Crystal	Symmetry	Case	Functional	Remark	Result	measured
BiSbSe2Te	-	freestanding sheet	GGA-PBE	-	VBM depth below vacuum 5.65 eV	-
hexagonal NbWS4	No. 187	-	GFN1-xTB (tight binding)	-	cell volume per atom 16.8 Å³ per atom	-
orthorhombic MgPbO2	No. 38	-	PBE+D3(BJ)	-	density ρ 7.683 g/cm^3; average nearest-neighbor distance ⟨d_NN⟩ 2.154 angstrom; unit cell dimension a 3.085 angstrom; b-axis lattice constant 3.074 angstrom; unit cell dimension c 12.01 angstrom; ⟨d⟩ from the Pb site to its 5 NNs 2.534 angstrom	-
trigonal ordered In0.75Ga0.125Al0.125N	No. 156	-	DFT-LDA	-	effective mass of electrons 0.06 mₑ	-
monoclinic MgSiO3	No. 8	(100)-plane biaxial strain: +1.5%	PBE+D3	-	theoretical bandgap energy 1.65 eV	unstrained MgSiO3 (enstatite, Pbca): band gap = 8.8 eV (300 K, normal-incidence specular reflectance)
trigonal InGaAlN3	No. 156	(0001)-plane biaxial strain: -2.25%	GGA-PBE	-	unit cell dimension a 3.218 angstrom; unit cell dimension c 8.245 angstrom; density ρ 5.695 g/cm^3; average nearest-neighbor distance ⟨d_NN⟩ 1.953 angstrom; d_min(Ga–first shell) 1.970 angstrom; longest center-to-vertex distance in the Ga coordination polyhedron 1.976 angstrom	-
Cs2AgSbCl6 double perovskite	No. 225	(001)-plane biaxial strain: -1.5%	GGA-PBEsol	-	strain energy per atom 2.621 meV per atom; mean biaxial stress (tension positive) -0.926 GPa	-
rhombohedral Al4C2Ge	No. 160	at a pressure of 3 GPa	GGA-PBE	doubtful: the k-mesh, or the interpolation on it, may be too coarse	Fermi-level density of states 0.251 states/eV per atom	-
Mn4Ni3Pd	Im-3m	at 12 GPa	DFT-LDA	-	cell volume per atom 11.0 Å³ per atom	-
MgCd2Zn3O6	Cm	+3.6% biaxial strain in the (100) plane	mBJ	-	effective mass of electrons 0.34 mₑ	-
In3Ga2Al3N8	Pm	-	r2SCAN meta-GGA	-	unit cell dimension a 5.761 angstrom; b-axis lattice constant 3.271 angstrom; unit cell dimension c 10.59 angstrom; density ρ 5.633 g/cm^3; average nearest-neighbor distance ⟨d_NN⟩ 1.940 angstrom; interaxial angle β in the conventional cell 90.07 °	-
orthorhombic Cd2GaTaAs4	No. 25	-	PET-OMat-S (machine-learned potential)	without LO-TO splitting	top zone-centre optical mode 247 cm^-1	-
trigonal MgCd2PAs	No. 156	+2.4% strain applied along the [11-20] axis	MACE-MPA-0 (machine-learned potential)	without LO-TO splitting	top zone-centre optical mode 206 cm^-1	-
rhombohedral NaGaF4	No. 166	-	PET-MAD-S 1.6 (machine-learned potential)	without LO-TO splitting	top zone-centre optical mode 577 cm^-1	-
TiMo2CrB4	Amm2	+2% biaxial strain in the (100) plane, other dimensions held	PET-OMat-S (machine-learned potential)	-	strain energy per atom 14.46 meV per atom; mean biaxial stress (tension positive) 11.16 GPa	-
Co	Fm-3m	spins alternating (111) planes	GGA-PBEsol	-	cell volume per atom 9.8 Å³ per atom	Co (Fm-3m): volume = 11.17 Å³/atom (diffraction)